{"compound": "CaBi₂ intermetallic", "space_group": "Cmcm", "system": "(001)-oriented surface, 4.5 Å thin film", "method": "DFT-LDA", "DOS near E_F (about ±0.2 eV) [states/eV per atom]": 0.895}
{"compound": "rock-salt calcium selenide", "space_group": "Fm-3m", "system": "(110)-oriented surface, 8.4 Å thin film", "method": "DFT-LDA", "remark": "doubtful: it includes the strain energy of another functional's geometry", "surface energy per unit area [J/m2]": 0.95}
{"compound": "GeSb₂Se₂Te₂", "space_group": "R3m", "method": "LAK", "harmonic average of the effective mass of holes over crystal directions [m_0]": 0.353}
{"compound": "2H-BaCoO3", "space_group": "P63/mmc", "method": "AM05", "DOS near E_F (about ±0.4 eV) [states/eV per atom]": 0.457, "spin polarization near the Fermi level [%]": -67.45, "maximum site-projected spin moment [μ_B]": 0.775, "expt.": "ordered moment 0.53 μB (hexagonal, chains of face-sharing CoO6 octahedra, for Co, neutron powder diffraction)"}
{"compound": "Mo₃Al₃SiGe₂", "space_group": "C2", "method": "GGA-PBE", "formation energy per atom [eV atom⁻¹]": -0.28}
{"compound": "lead selenide", "system": "film, in (110) orientation,, roughly 13 Å in thickness, outermost Pb sites occupied by Sn", "method": "r2SCAN+rVV10", "electron affinity (EA) [eV]": 4.23}
{"compound": "titanium monosilicide", "space_group": "Cmmm", "system": "Hf_Ti defect, 1 out of 16", "method": "GGA-PBE", "energy of substitution [eV]": 0.31}
{"compound": "rhombohedral silver antimony telluride", "system": "(11-20)-oriented surface, 8.7 Å thin film", "method": "GGA-PBE", "surface energy per unit area [J/m2]": 0.26}
{"compound": "platinum gallium antimonide Pt₂GaSb", "space_group": "Pmn2₁", "system": "(100)-oriented surface, 3.8 Å thin film", "method": "GGA-PBEsol", "DOS near E_F (about ±0.2 eV) [states/eV per atom]": 0.619}
{"compound": "sodium hydrosulfide", "system": "film, in (100) orientation,, thickness ≈ 11 Å, indices referred to the ordered cell, K substituted for the outermost Na", "method": "HSE06@PBE", "theoretical band gap [eV]": 3.90}
{"compound": "ordered NiSe₀.₅S₀.₅", "space_group": "P-6m2", "system": "(11-20)-oriented surface, 7.1 Å thin film", "method": "GGA-PBE", "surface energy per unit area [J/m2]": 0.16}
{"compound": "beta-Si3N4", "space_group": "P63/m", "system": "neutral Si vacancy, 42-atom cell", "method": "r2SCAN+rVV10", "net spin magnetisation per cell [μ_B]": 4, "maximum site-projected spin moment [μ_B]": 0.681}
{"compound": "LaGeSi", "space_group": "I-4m2", "system": "(100)-oriented surface, 8.6 Å thin film", "method": "r2SCAN meta-GGA", "theoretical band gap [eV]": 0.00}
{"compound": "Ta₃Ge₂Si₄", "space_group": "C2", "system": "(001)-oriented surface, 6.7 Å thin film", "method": "r2SCAN+rVV10", "workfunction [eV]": 4.32}
{"compound": "CsCl-type ruthenium aluminide", "method": "GGA-PBEsol", "DOS near E_F (about ±0.4 eV) [states/eV per atom]": 0.749, "Hill shear modulus [GPa]": 114.4, "E_Hill [GPa]": 292.5, "elastic modulus C11 [GPa]": 337.6, "elastic modulus C12 [GPa]": 161.2, "elastic modulus C44 [GPa]": 136.1, "expt.": "shear modulus 106 GPa (polycrystal, experimental column of Table 8), Young's modulus 267 GPa (B2)"}
{"compound": "Si₂CO₆", "space_group": "C2", "method": "GGA-PBEsol", "Hill shear modulus [GPa]": 62.79, "E_Hill [GPa]": 149.7}
{"compound": "platinum palladium silicide Pt₅PdSi₃", "space_group": "C2", "system": "Ni_Pd defect, 1 out of 4", "method": "r2SCAN meta-GGA", "DOS near E_F (about ±0.4 eV) [states/eV per atom]": 0.279}
{"compound": "CdCl2", "space_group": "R-3m", "system": "sheet, 4 layers", "method": "r2SCAN+D3(BJ)", "electron affinity (EA) [eV]": 4.13}
{"compound": "ordered Cd₀.₅Hg₀.₅Te", "space_group": "P3m1", "system": "V_Cd⁰ defect, relative to the pure elements, supercell of 36 atoms", "method": "PET-OMat-S (machine-learned potential)", "E_f [eV]": 1.98}
{"compound": "yttrium ruthenium boride YRu₃B₂", "space_group": "P6/mmm", "system": "V_Y⁰ defect, simulation box of 36 atoms", "method": "GGA-PBEsol", "average nearest-neighbor outward relaxation at the defect site [Å]": -0.012, "largest displacement magnitude among host-lattice atoms [Å]": 0.385}
{"compound": "HfWCN", "space_group": "P3m1", "system": "B_C defect, 1 out of 9", "method": "r2SCAN meta-GGA", "lattice parameter along the a axis [Å]": 2.995, "lattice constant c [Å]": 5.789, "average of the 6 shortest interatomic distances from the doping site [Å]": 2.269, "relative change in volume per atom [%]": 0.596}
{"compound": "alpha-quartz SiO2", "space_group": "P3221", "system": "(0001) surface, 5.4 Å film", "method": "PBEsol+D3", "theoretical E_g^dir [eV]": 3.649, "expt.": "bulk SiO2 (P42/mnm): optical gap 8.75 eV (single crystal, 290 K, optical absorption threshold)"}
{"compound": "Mn3Sn", "space_group": "P63/mmc", "method": "GGA-PBEsol", "DOS near E_F (about ±0.4 eV) [states/eV per atom]": 1.091, "spin polarization near the Fermi level [%]": 27.50, "maximum site-projected spin moment [μ_B]": 1.657, "expt.": "ordered moment 3 μB (for Mn, by neutron diffraction)"}
{"compound": "4H-zinc sulfide", "system": "V_S⁰ defect (site 2 of 2), S-rich case, periodic cell with 32 atoms", "method": "GGA-PBEsol", "E_f [eV]": 3.74}